HfV2N3 in P-3m1 by DFT-PBE -> theoretical band gap 0.0 eV
O8 Si2 Sn1 Zr1 in Immm by SevenNet-0 (machine-learned potential) -> bulk modulus 230 GPa
C2 Ga1 Ta1 in P63mc by DFT-r2SCAN -> hole mass (harmonic mean over directions) 2.560 m_e
O1 Sn1 in Pmn21, under +2.25% shear between [001] and [100] by PBE+D3(BJ) -> lowest optical phonon at the zone centre (negative if imaginary) 95.69 cm⁻¹, mean electronic relative permittivity 7.478, long-wavelength refractive index (mean over directions) 2.735 [experimental value: unstrained O1 Sn1 (P4/nmm): refractive index = 2.78 (at 589 nm)]
ordered Sc0.5Al0.5N in R-3m by DFT-PBE -> elastic constant C33 492.6 GPa, elastic constant C44 131.8 GPa, Poisson's ratio (Hill average) 0.226, longitudinal speed of sound in a polycrystal 10.01 km/s, transverse speed of sound in a polycrystal 5.955 km/s, elastic Debye temperature 911.1 K
Co3Cu3Sb2 in P4mm by PET-OMat-S (machine-learned potential) -> lowest optical phonon at the zone centre (negative if imaginary) 85.52 cm⁻¹
Sn2SeTe3 in Pm by PET-MAD-S 1.6 (machine-learned potential) -> formation energy -0.2 eV per atom
body-centered tetragonal ZnO by DFT-PBE -> lattice constant a 5.623 Å, lattice constant c 3.287 Å, density 5.201 g/cm³, mean distance to the nearest neighbour 1.971 Å, shortest distance from Zn to its first shell of neighbours 1.971 Å, longest distance from Zn to its first shell of neighbours 2.042 Å [experimental value: ZnO (zincite, P63mc): density = 5.68 g/cm³ (specific gravity)]
CsTlBr3 in Pm-3m, -3% uniaxial strain along [110] by PBE+D4 -> volume 39 Å³ per atom
MnP-type FeAs by DFT-PBEsol -> largest spin moment on one atom 1.061 μB [experimental value: ordered moment = 0.5 μB (orthorhombic MnP-type, powder, for Fe, 12 K, neutron diffraction)]
Al1 As3 Ga2 in Imm2, under biaxial strain of +0.75% in the (001) plane by PET-OMAD-S (machine-learned potential) -> volume 23 Å³ per atom
Al1 B1 Ga1 N3 in P3m1, at 3 GPa by DFT-r2SCAN -> mean electron effective mass 0.40 electron masses
F1 Nb1 Se2 in P4/mmm by SevenNet-l3i5 (machine-learned potential) -> bulk modulus 75 GPa
Zr3Ag3Sn2 in P4mm by DFT (LDA) -> volume 19 Å³ per atom
Ni in Fm-3m by DFT-PBEsol -> elastic constant C12 187.4 GPa, elastic constant C44 151.6 GPa, largest spin moment on one atom 0.662 μB, Poisson's ratio (Hill average) 0.297, longitudinal speed of sound in a polycrystal 6.348 km/s, transverse speed of sound in a polycrystal 3.413 km/s [experimental value: C12 = 153 GPa (fcc, 300 K), C44 = 125 GPa (single crystal, 300 K), ordered moment = 0.6 μB (fcc, for Ni, 0 K, neutron diffraction), Poisson's ratio = 0.3 (annealed), longitudinal speed of sound = 5630 m/s, or 5.63 km/s (from measured elastic properties), transverse speed of sound = 3 km/s (approximate)]
Hf1 Nb1 O6 V1 in Cm by DFT-PBE -> net magnetic moment 0.2 μB per atom